First-principles data

orthorhombic SbInO<sub>3</sub> (Pnma, #62) by MACE-MPA-0 (machine-learned potential) → Voigt–Reuss–Hill shear modulus 47.94 GPa, Hill-averaged Young's modulus 125.4 GPa, maximum phonon frequency at Γ (simulation cell) 546.3 1/cm, Poisson's ratio from the Hill-averaged bulk and shear moduli 0.308, polycrystalline longitudinal elastic wave velocity v<sub>l</sub> 5.053 km s⁻¹, v<sub>t</sub> (polycrystal) 2.661 km s⁻¹
rhombohedral Ba<sub>2</sub>Cd<sub>3</sub>Ag (R-3m, #166) by SevenNet-l3i5 (machine-learned potential) → Voigt–Reuss–Hill shear modulus 7.75 GPa, Hill-averaged Young's modulus 21.12 GPa, single-crystal elastic constant C11 37.29 GPa, single-crystal elastic constant C12 23.95 GPa, single-crystal elastic constant C13 20.89 GPa, single-crystal elastic constant C33 28.19 GPa
monoclinic RbKCaPbO<sub>4</sub> (P2/m, #10) by SevenNet-l3i5 (machine-learned potential) → Voigt–Reuss–Hill shear modulus 35.11 GPa, Hill-averaged Young's modulus 89.16 GPa, maximum phonon frequency at Γ (simulation cell) 452.9 1/cm, excess enthalpy over a mechanical mixture of P2/m K<sub>2</sub>CaPbO<sub>4</sub> and P2/m Rb<sub>2</sub>CaPbO<sub>4</sub> 14.68 meV/atom, Poisson's ratio from the Hill-averaged bulk and shear moduli 0.270, polycrystalline longitudinal elastic wave velocity v<sub>l</sub> 4.581 km s⁻¹
tetragonal CsRb<sub>3</sub>Te<sub>2</sub> (P-4m2, #115) by PET-OMat-S (machine-learned potential) → Voigt–Reuss–Hill shear modulus 4.78 GPa, Hill-averaged Young's modulus 12.51 GPa, single-crystal elastic constant C11 16.40 GPa, single-crystal elastic constant C12 8.83 GPa, single-crystal elastic constant C13 7.05 GPa, single-crystal elastic constant C33 18.64 GPa
BaMg3O4 (Pm-3m) by GGA-PBEsol → Voigt–Reuss–Hill shear modulus 61.63 GPa, Hill-averaged Young's modulus 156.0 GPa, maximum phonon frequency at Γ (simulation cell) 556.1 1/cm, Poisson's ratio from the Hill-averaged bulk and shear moduli 0.266, polycrystalline longitudinal elastic wave velocity v<sub>l</sub> 6.751 km s⁻¹, v<sub>t</sub> (polycrystal) 3.813 km s⁻¹
rhombohedral PbCd<sub>5</sub>Te<sub>5</sub>S (R3, #146) by GGA-PBEsol → Voigt–Reuss–Hill shear modulus 9.30 GPa, Hill-averaged Young's modulus 25.75 GPa, single-crystal elastic constant C11 48.75 GPa, single-crystal elastic constant C12 36.13 GPa, single-crystal elastic constant C13 26.49 GPa, single-crystal elastic constant C33 60.65 GPa
orthorhombic CaAg<sub>3</sub>Ga<sub>2</sub> (Cmmm, #65) by PET-OMAD-S (machine-learned potential) → Voigt–Reuss–Hill shear modulus 34.41 GPa, Hill-averaged Young's modulus 89.56 GPa, Poisson's ratio from the Hill-averaged bulk and shear moduli 0.301, polycrystalline longitudinal elastic wave velocity v<sub>l</sub> 4.056 km s⁻¹, v<sub>t</sub> (polycrystal) 2.163 km s⁻¹, elastic Debye temperature θ<sub>D</sub> 269.9 K
tetragonal Cd<sub>4</sub>HgSeTe<sub>4</sub> (I-4m2, #119) by PET-OMAD-S (machine-learned potential) → Voigt–Reuss–Hill shear modulus 12.95 GPa, Hill-averaged Young's modulus 35.22 GPa, single-crystal elastic constant C11 63.16 GPa, single-crystal elastic constant C12 25.10 GPa, single-crystal elastic constant C13 36.77 GPa, single-crystal elastic constant C33 51.75 GPa
orthorhombic Mg<sub>2</sub>In (Pmmn, #59) by MACE-MPA-0 (machine-learned potential) → Voigt–Reuss–Hill shear modulus 14.58 GPa, Hill-averaged Young's modulus 38.64 GPa, Poisson's ratio from the Hill-averaged bulk and shear moduli 0.325, polycrystalline longitudinal elastic wave velocity v<sub>l</sub> 3.804 km s⁻¹, v<sub>t</sub> (polycrystal) 1.936 km s⁻¹, elastic Debye temperature θ<sub>D</sub> 226.3 K
hexagonal Zr<sub>6</sub>Ge<sub>2</sub>Al (P-62m, #189) by GGA-PBEsol → Voigt–Reuss–Hill shear modulus 54.70 GPa, Hill-averaged Young's modulus 142.3 GPa, single-crystal elastic constant C11 191.6 GPa, single-crystal elastic constant C12 84.21 GPa, single-crystal elastic constant C13 92.25 GPa, single-crystal elastic constant C33 156.1 GPa
rhombohedral Ti<sub>3</sub>NbRu (R3m, #160) by PET-OMat-S (machine-learned potential) → Voigt–Reuss–Hill shear modulus 49.84 GPa, Hill-averaged Young's modulus 133.8 GPa, maximum phonon frequency at Γ (simulation cell) 235.1 1/cm, excess enthalpy over a mechanical mixture of R-3m Ti<sub>4</sub>Ru and R-3m Nb<sub>4</sub>Ru -2.864 meV/atom, Poisson's ratio from the Hill-averaged bulk and shear moduli 0.343, polycrystalline longitudinal elastic wave velocity v<sub>l</sub> 5.500 km s⁻¹
triclinic Cd<sub>8</sub>S<sub>2</sub>Te<sub>5</sub>Se (P1, #1) by Stillinger-Weber (force field) → Voigt–Reuss–Hill shear modulus 24.71 GPa, Hill-averaged Young's modulus 63.18 GPa, maximum phonon frequency at Γ (simulation cell) 340.9 1/cm, excess enthalpy over a mechanical mixture of Pmn21 Cd<sub>4</sub>SSe<sub>3</sub> and Pmn21 Cd<sub>4</sub>STe<sub>3</sub> 4.383 meV/atom, Poisson's ratio from the Hill-averaged bulk and shear moduli 0.279, polycrystalline longitudinal elastic wave velocity v<sub>l</sub> 3.761 km s⁻¹
tetragonal Ba<sub>2</sub>ZrSnO<sub>6</sub> (I4/m, #87) by GGA-PBEsol → Voigt–Reuss–Hill shear modulus 93.95 GPa, Hill-averaged Young's modulus 235.4 GPa, single-crystal elastic constant C11 280.1 GPa, single-crystal elastic constant C12 102.8 GPa, single-crystal elastic constant C13 91.23 GPa
monoclinic BaCuAuF<sub>6</sub> (C2, #5) by SevenNet-0 (machine-learned potential) → Voigt–Reuss–Hill shear modulus 14.08 GPa, Hill-averaged Young's modulus 37.06 GPa, Poisson's ratio from the Hill-averaged bulk and shear moduli 0.316, polycrystalline longitudinal elastic wave velocity v<sub>l</sub> 3.062 km s⁻¹, v<sub>t</sub> (polycrystal) 1.587 km s⁻¹, elastic Debye temperature θ<sub>D</sub> 206.1 K
theta-Al2Cu (I4/mcm) by PET-OMAD-S (machine-learned potential) → Voigt–Reuss–Hill shear modulus 35.33 GPa, Hill-averaged Young's modulus 94.94 GPa, single-crystal elastic constant C11 150.9 GPa, single-crystal elastic constant C12 76.38 GPa, single-crystal elastic constant C13 75.63 GPa, single-crystal elastic constant C33 154.9 GPa [expt.: shear modulus 41.4 GPa (4.2 K, ultrasonic pulse-echo), Young's modulus 109.9 GPa (theta phase, 4.2 K, pulse-echo-overlap ultrasound)]
Cd2Zn6S5Se3 (P3m1) by PET-OMat-S (machine-learned potential) → Voigt–Reuss–Hill shear modulus 24.89 GPa, Hill-averaged Young's modulus 65.43 GPa, single-crystal elastic constant C11 92.31 GPa, single-crystal elastic constant C12 42.98 GPa, single-crystal elastic constant C13 35.98 GPa, single-crystal elastic constant C33 115.2 GPa